Within DFT (PBEsol), Hf2Ge in I4/mcm is found to have an electronic density of states near the Fermi level (within about 0.2 eV) of 0.399 states/eV per atom.
Within LDA (VWN), TaNb2W4Al in P4/mmm is found to have an electronic density of states near the Fermi level (within about 0.2 eV) of 0.869 states/eV per atom.
FeCoPd2 in Fm-3m (on the lattice of FeCoNi2) was studied in DFT (PBE), where its electronic density of states near the Fermi level (within about 0.2 eV) equals 1.387 states/eV per atom, its average v_F equals 2.616 10⁵ m/s, its spin polarisation in the vicinity of the Fermi level equals -56.85 % and its maximum site-projected spin moment equals 2.722 Bohr magnetons.
Within DFT (r2SCAN), Hf2Zr2C3N in R3m (+0.75% uniaxial strain along [0001]) is found to have an electronic density of states near the Fermi level (within about 0.2 eV) of 0.149 states/eV per atom.
NbSe2 in P6_3/mmc (at 2 GPa) was studied in GFN1-xTB (tight binding), where its electronic density of states near the Fermi level (within about 0.2 eV) equals 1.387 states/eV per atom.
As measured, TaS2 (P63/mmc) has a plasma energy of 2.98 eV (roughly, in the basal plane, from the integrated optical conductivity, on a single crystal). 1T-TaS2 was studied in PBE+D3(BJ), where its electronic density of states near the Fermi level (within about 0.2 eV) equals 0.468 states/eV per atom, its average v_F equals 5.560 10⁵ m/s, its unscreened plasma energy averaged over polarisation directions equals 4.847 eV, its ab-plane unscreened plasma frequency equals 5.662 eV, its ħω_p,c equals 2.523 eV and its product of resistivity and electron mean free path, averaged over directions equals 12.68 10⁻¹⁶ Ω m².
ordered Sn0.5Ge0.5 in I-4m2 (-1% biaxial strain in the (110) plane) was studied in DFT (PBE), where its electronic density of states near the Fermi level (within about 0.2 eV) equals 0.451 states/eV per atom, its average v_F equals 12.31 10⁵ m/s, its E(ε) − E(0) equals 2.022 meV atom⁻¹ and its average in-plane stress (tensile positive) equals -1.238 GPa.
Hf2Pd in I4/mmm was studied in DFT (PBE), where its electronic density of states near the Fermi level (within about 0.2 eV) equals 0.643 states/eV per atom and its average v_F equals 4.539 10⁵ m/s.